Calculated properties

PBEsol+D3 predicts that the (110) zincblende magnesium selenide surface (12.6 Å film) has an electron affinity χ of 3.72 eV.
PBE+D3(BJ) gives a sheet of 1T-HfS2 [P-3m1] (2 layers) an electron affinity χ of 5.20 eV.
revPBE gives a 2D slab of orthorhombic germanium(II) selenide (3 layers) an electron affinity χ of 3.47 eV. Experiment gives GeSe (Pnma) an electron affinity of 4.27 eV (ionisation energy less the band gap).
PBE gives the (001) alpha-cristobalite silicon(IV) oxide surface (8.9 Å film) an electron affinity χ of 4.51 eV. Measurements on SiO2 (amorphous) find an electron affinity of 0.9 eV (300 K, approximate).
PBE+D3(BJ) predicts that a sheet of InGaS2 [R3m] (2 layers) (remark: doubtful) has an electron affinity χ of 4.30 eV.
rVV10 gives a 2D slab of α-tin(II) oxide (1 layer) an electron affinity χ of 2.64 eV. Experiment gives SnO (P4/nmm) an electron affinity of 3.8 eV (printed film about 4 nm thick, UPS).
PBE+D3(BJ) gives a 2D slab of ZrSSe [P3m1] (5 layers) (remark: doubtful) an electron affinity χ of 5.33 eV.
PBE+D3 gives a 2D slab of ordered SnSe$_{0.25}$S$_{1.75}$ [P3m1] (1 layer) (remark: doubtful) an electron affinity χ of 5.30 eV.
PBEsol predicts that the (100) surface of KAuS [Cmcm] (6.3 Å film) has an electron affinity χ of 2.60 eV.
PBE+D3(BJ) gives a 2D slab of TiSSe [R3m] (1 layer) an electron affinity χ of 5.69 eV.
PBE gives the (110) surface of gallium monoarsenide (GaAs) (4.0 Å film) an electron affinity χ of 3.47 eV. In the lab, it shows an electron affinity of 4.07 eV (single crystal, (110) face, photoelectric threshold minus gap).
WC gives the (110) surface of indium monoantimonide (InSb) (11.5 Å film) an electron affinity χ of 3.83 eV. Experiment gives it an electron affinity of 4.59 eV (single crystal, (110) face, photoelectric threshold minus gap).
HSE06 predicts that the (11$\bar{2}$0) Cu$_{2}$GaAlO$_{4}$ surface [P$\bar{3}$m1] (7.4 Å film) has an electron affinity χ of 3.36 eV.
PBEsol predicts that the (001) surface of bismuth disulfide (BiS$_{2}$) [C2/m] (13.2 Å film) has an electron affinity χ of 3.86 eV.
LDA predicts that a 2D slab of GeBi$_{2}$Se$_{2}$Te$_{2}$ [R3m] (2 layers) (remark: doubtful) has an electron affinity χ of 5.29 eV.
PBE predicts that the (001) surface of GeSi2 [C2/c] (9.7 Å film, hydrogen-capped) has an electron affinity χ of 3.72 eV.
PBE predicts that the (100) α-magnesium dihydride surface [P4$_{2}$/mnm] (13.5 Å film) has an electron affinity χ of 2.73 eV.
PBE gives the (100) ordered In$_{0.4}$Ga$_{0.6}$As surface [C2] (18.5 Å film) an electron affinity χ of 3.83 eV.
PBE+D3(BJ) gives a neutral Ge vacancy (site 1 of 2) in a sheet of GeAsSe (24-atom cell) an electron affinity χ of 4.29 eV.
rev-vdW-DF2 gives the (110) surface of chalcopyrite LiInTe2 [I-42d] (4.6 Å film) an electron affinity χ of 4.08 eV.
PBE gives the (110) chalcopyrite silver gallium disulfide surface (6.0 Å film) an electron affinity χ of 4.21 eV.
PBEsol predicts that an InGaAl2S6(010) slab [Cm, monoclinic] (slab thickness = 7.4 Å) has an electron affinity χ of 4.70 eV.
PBEsol+D3(BJ) predicts that the (100) Te$_{5}$Se surface [P2] (17.4 Å film) has an electron affinity χ of 4.56 eV.
PBEsol gives the (001) surface of rock-salt SnTe [Fm-3m] (9.4 Å film) an electron affinity χ of 3.91 eV. Measurements on SnTe (Fm-3m) find an electron affinity of 4.2 eV (8e+20 carriers per cm³, from Al-Al2O3-SnTe junction, tunnelling).